Calculated properties

r²SCAN gives CaO2Sc (R-3m, #166) a volume of 12.1 Å3/atom.
r2SCAN+U gives Cs4MnW4Tc3O18F6 (P1) a mass per unit volume of 5.93 g/cm3 and a density of states at the Fermi energy of 0.066 per eV per atom.
r2SCAN+rVV10 gives pyrite-type RuTe2 a volume of 22.0 Å3/atom. In the lab, it shows a volume of 21.75 Å³/atom (diffraction).
r²SCAN predicts that MgNiO3 (R-3, #148) has a B_0 of 187 GPa.